First-principles data

CaThTa2O8 in C2 | r2SCAN | calculated band gap: 4.72 eV
rhombohedral aluminium sulphide in No. 167 | r²SCAN+rVV10, averaged at 300 K | average effective mass of holes: 0.91 mₑ
ThIrGe in P-62m | PBEsol | resistivity ρ at 300 K: 45.1 μΩ-cm
triclinic Hg3TeF6 in No. 1 | rev-vdW-DF2 | magnetic moment: 0.00 μB/atom
tetragonal LaBiOSe2 in No. 129 | r²SCAN+D4 | average volume per atom: 25.0 Å³ per atom
cubic Rb2TlInBr6 in No. 225 | r²SCAN+rVV10 | crystal density: 4.29 g cm⁻³ | energy relative to competing phases: 65 meV/atom | cohesive energy (E_coh): 2.92 eV/atom
tetragonal Nb3Ga2 in No. 127 | r2SCAN | average volume per atom: 16.7 Å³ per atom; vs expt.: volume 16.77 Å³/atom (diffraction)
B2 CuZn | linear response in PBEsol | EPC constant λ: 0.31
orthorhombic YPtGe in No. 62 | r²SCAN, from the optical spectrum | plasma frequency of the Drude term: 4.11 eV
tetragonal Ca2InH2 in No. 139 | PBEsol | formation energy: -0.53 eV/atom
BiReO4 in Cmcm | r2SCAN | smallest eigenvalue of the plasma frequency tensor: 0.63 eV | fraction of incident solar radiation absorbed by a flat surface: 52 % | visible light transmittance of a film 200 nm thick: 0.0 %
rhombohedral tin(IV) sulfide in No. 166 | r²SCAN+rVV10, averaged at 300 K | average effective mass of holes: 1.32 mₑ